crystal & symmetry & method & remark & result & lab value \\
\hline
tetragonal RuRh2AgZn4 & I4/mmm & r2SCAN & - & K_0 178 GPa & - \\
tetragonal Ti5Nb7Cu2 & P4mm & r2SCAN & the magnetic order is undecided & maximum local moment m_max 0.43 Bohr magnetons; saturation magnetisation μ_0M_s 0.11 T; abs((N_↑ − N_↓)/(N_↑ + N_↓)) at E_F 6 %; min(E_non-FM) − E_FM 0.0 meV per magnetic atom & - \\
orthorhombic KU2Se6 & Immm & PBE & - & net magnetization 0.44 μB per atom & - \\
m-zirconia & - & HSE06 & - & calculated band gap E_g 5.21 eV & band gap 5.5 eV \\
rhombohedral RbCd4As3 & R-3m & r2SCAN & - & modulus of elasticity in shear 21 GPa; elastic modulus 53 GPa & - \\
trigonal BiGeTe3 & P-31m & HSE06 & - & calculated band gap E_g 0.83 eV & - \\
tetragonal Zn4TlAs3 & P4/mmm & r²SCAN+rVV10 & - & K_0 47 GPa & - \\
hexagonal Lu2CSe & P6_3/mmc & r²SCAN+rVV10 & - & Fermi-level density of states 0.025 per eV per atom & - \\
tetragonal NaCoP & P4/nmm & r2SCAN & - & mass density 3.97 g cm⁻³; energy relative to the most stable decomposition products -13 meV per atom; cohesive energy of the solid 3.56 eV atom⁻¹; Fermi-level density of states 0.42 per eV per atom & - \\
orthorhombic Ca3AsN & Pnma & r²SCAN+rVV10 & - & heat of formation -1.33 eV atom⁻¹ & - \\
cubic BaPdP & P2_13 & r2SCAN & - & V/N 24.0 Å^3/atom & - \\
hexagonal Tb3W2B10 & P6/mmm & PBE & - & mass density 10.02 g cm⁻³; energy relative to the most stable decomposition products 111 meV per atom; Fermi-level density of states 0.22 per eV per atom & - \\
trigonal ZrMnFe & P-3m1 & r2SCAN & the magnetic order is undecided & maximum local moment m_max 3.00 Bohr magnetons; saturation magnetisation μ_0M_s 0.77 T; abs((N_↑ − N_↓)/(N_↑ + N_↓)) at E_F 25 %; min(E_non-FM) − E_FM -42 meV per magnetic atom & - \\
Cd2AuGaO4 & C2/m & r2SCAN & - & calculated E_g (direct) 0.83 eV & - \\
Cs2NiI6 & P63mc & r²SCAN+rVV10 & - & heat of formation -0.86 eV atom⁻¹ & - \\
tetragonal CuZn2AlSe4 & I-42m & r2SCAN & - & ε_∞ (r2SCAN) 6.70 & - \\
rhombohedral Li2Ni3F8 & R-3m & r²SCAN+U & - & V/N 11.1 Å^3/atom & - \\
rhombohedral Ta3Nb2ReRu4 & R-3m & PBE & - & mass density 13.57 g cm⁻³; energy relative to the most stable decomposition products -3 meV per atom; cohesive energy of the solid 7.61 eV atom⁻¹; Fermi-level density of states 0.79 per eV per atom & - \\
cubic Eu3BiN & Pm-3m & r2SCAN & - & mass density 8.71 g cm⁻³; energy relative to the most stable decomposition products 21 meV per atom; cohesive energy of the solid 3.88 eV atom⁻¹; Fermi-level density of states 0.57 per eV per atom & - \\
W2OsB2 & P4/mbm & r2SCAN & - & mass density 17.22 g cm⁻³; energy relative to the most stable decomposition products 157 meV per atom; cohesive energy of the solid 7.43 eV atom⁻¹; Fermi-level density of states 0.41 per eV per atom & - \\
cubic RbTl2AlF6 & Fm-3m & r2SCAN & - & V/N 17.4 Å^3/atom & - \\
monoclinic MnSbS2Br & C2/m & PBE & - & net magnetization 0.00 μB per atom & - \\
orthorhombic W2BeB2 & Immm & r2SCAN & - & mass density 13.48 g cm⁻³; energy relative to the most stable decomposition products 31 meV per atom; cohesive energy of the solid 6.76 eV atom⁻¹; Fermi-level density of states 0.35 per eV per atom & - \\
orthorhombic niobium dioxyfluoride & Pmma & r²SCAN+rVV10 & - & net magnetization 0.00 μB per atom & - \\